Cu8Ga [I4/mmm] | r²SCAN+SOC | cell volume per atom: 11.8 Å^3/atom
spinel nickel orthogermanate, +3% axial strain in the [110] direction | HSE | density: 5.986 g cm⁻³ | average nearest-neighbor distance ⟨dNN⟩: 1.857 angstrom | shortest Ge–neighbor distance in the first coordination shell: 1.777 angstrom | longest Ge–X distance (X = first-shell neighbor): 1.784 angstrom | average transverse strain: -0.886 %
Ge2SnS3 [P-3m1] | DFT-LDA | cell volume per atom: 19.9 Å^3/atom
dihafnium silicide (Hf2Si) [Pnma] | r²SCAN | DOS near EF (about ±0.4 eV): 0.747 states/eV per atom | G_VRH: 59.55 GPa | E_Hill: 156.3 GPa | relative energy E_rel (reference: I4/mcm structure): 166.2 meV per atom | ν (Hill average): 0.312 | longitudinal sound speed in the polycrystalline material: 4.404 km/s
intermetallic Hg2Al3 [P-3m1] | HSE | cell volume per atom: 21.2 Å^3/atom
MgNa2SnSe4 [I-4] | GGA-PBEsol | electron effective mass m*: 0.24 m_e
C34H54S2 [P-1] | DFT-LDA | calculated band gap: 2.60 eV
intermetallic Sr3Al [P4/mmm] | r²SCAN+D3(BJ) (remark: doubtful: it includes the strain energy of another functional's geometry) | ΔEf: -0.05 eV atom⁻¹
Ti2WAl2 [C2/m], at 5 GPa | vdW-DF | DOS near EF (about ±0.2 eV): 0.692 states/eV per atom
intermetallic LaZnAl [P63mc] | PET-OMat-S (machine-learned potential) | cell volume per atom: 24.0 Å^3/atom
ordered Sn1.5Si1.5Pb [P3m1], pressurized to 3 GPa | MS2 | cell volume per atom: 28.9 Å^3/atom
intermetallic TaPd [P4/nmm] | SCAN | cell volume per atom: 16.1 Å^3/atom
Li4MnTe4 (lithium manganese telluride) [I-42m] | GGA-PBEsol (remark: without LO-TO splitting) | ω_max(Γ): 334 cm^-1
ZrBi [P213] | r²SCAN (remark: without LO-TO splitting) | ω_max(Γ): 180 cm^-1
intermetallic NbCu7 [Fm-3m] | HISS | DOS near EF (about ±0.2 eV): 0.245 states/eV per atom | spin polarization near EF: -13.57 % | largest single-site spin moment (m_max): 1.645 μB
CuNb2Sb3 (copper niobium antimonide) [P-4m2] | HSE12 | DOS near EF (about ±0.2 eV): 0.394 states/eV per atom | G_VRH: 84.83 GPa | E_Hill: 210.9 GPa | elastic modulus C11: 205.7 GPa | elastic modulus C12: 109.6 GPa | elastic modulus C13: 85.89 GPa
C6H6BFO2 [P21/c], (010)-plane biaxial strain: -1% | MS1 | calculated band gap: 4.16 eV
MoCl6 (molybdenum chloride) [P-31m] | evGW@r²SCAN | calculated smallest valence-to-conduction band gap at the same k-point: 2.837 eV
MgGeS3 [C2/c] | MACE-MPA-0 (machine-learned potential) | cell volume per atom: 21.4 Å^3/atom
HfV2C2 (hafnium vanadium carbide) [C2] | r²SCAN | density: 8.417 g cm⁻³ | average nearest-neighbor distance ⟨dNN⟩: 2.063 angstrom | unit-cell edge length a: 5.161 angstrom | b: 9.364 angstrom | unit cell dimension c: 5.210 angstrom | β (conventional cell): 107.5 deg
intermetallic HfAuZn4 [P6/mmm], -2.4% axial strain in the [0001] direction | HSE | DOS near EF (about ±0.2 eV): 0.280 states/eV per atom
L12 Cu3Pt, -1.5% axial strain in the [110] direction | r²SCAN-L | DOS near EF (about ±0.2 eV): 0.425 states/eV per atom
intermetallic W8Co [I4/mmm] | optPBE-vdW | magnetization M: 0.22 Bohr magnetons per atom
MoIr5Si4 (molybdenum iridium silicide) [P4/mmm] | r²SCAN (remark: without LO-TO splitting) | ω_max(Γ): 453 cm^-1
BaCr2O5 (barium chromium oxide) [Pmmn] | r²SCAN (remark: without LO-TO splitting) | ω_max(Γ): 897 cm^-1
In2GaPBi2 [I-4m2] | SCAN | DOS near EF (about ±0.2 eV): 0.077 states/eV per atom
Mn3WO6 (manganese tungsten oxide) [R-3], -1.5% axial strain in the [11-20] direction | DFT-LDA (remark: not the ground state) | largest single-site spin moment (m_max): 4.257 μB; vs expt.: unstrained Mn3WO6 (Ni3TeO6-type, R3): ordered moment 4.4 μB (for Mn, 5 K, neutron powder diffraction)
VTi3C2P2 [P3m1] | r²SCAN | DOS near EF (about ±0.4 eV): 0.442 states/eV per atom
cinnabar-type mercuric selenide, pressurized to 1 GPa | DFT-LDA | cell volume per atom: 23.7 Å^3/atom; vs expt.: HgSe (F-43m) at ambient pressure: volume 27.98 Å³/atom (diffraction)
Mg2Ca6CN [P4/mmm] | r²SCAN | unit-cell edge length a: 5.091 angstrom | unit cell dimension c: 10.13 angstrom | density: 1.992 g cm⁻³ | average nearest-neighbor distance ⟨dNN⟩: 2.730 angstrom | shortest Mg–neighbor distance in the first coordination shell: 3.582 angstrom | longest Mg–X distance (X = first-shell neighbor): 3.601 angstrom
LaV2B2 (lanthanum vanadium boride) [I4/mmm] | HSE | DOS near EF (about ±0.2 eV): 0.424 states/eV per atom
KBi2NbS6 (potassium bismuth niobium sulfide) [C2/m] | HSE | calculated smallest valence-to-conduction band gap at the same k-point: 1.342 eV